We ran HSE06+D3 on CdI2-type VBr2 (P-3m1) (remark: not the ground state) and found that its calculated Eg is 3.85 eV. We ran PBEsol on the (11-20) surface of CdZn4S2Te3 (R3m) (6.2 Å film) and found that its calculated Eg is 1.77 eV. When the (010) facet of tantalum dioxide (TaO2) (P2_1/c, no. 14) (thickness t = 9.6 Å) is calculated with vdW-DF2, the calculated Eg is 0.56 eV. As measured, TaO2 (P42/mnm) has a band gap of 0.3 eV (film, spectroscopic ellipsometry). When the Cd3Zr (111) surface (Pm-3m, no. 221) (thickness t = 10.0 Å) is calculated with HSE03, the calculated Eg is 0.00 eV. When the PdLiRbF6 (11-20) surface (P312, no. 149) (thickness t = 7.9 Å) is calculated with r²SCAN+D3(BJ)-ATM, the calculated Eg is 0.21 eV. We ran r²SCAN on the Pd4As (101) surface (P-42_1c, no. 114) (thickness t = 7.6 Å) and found that its calculated Eg is 0.00 eV. When the Cd3S2Te (11-20) surface (P3m1, no. 156) (thickness t = 8.5 Å) is calculated with HISS+SOC, the calculated Eg is 2.40 eV. When a sheet of ZrS2I2 (P-1, no. 2) (thickness 1 layer) is calculated with rVV10, the calculated Eg is 1.47 eV.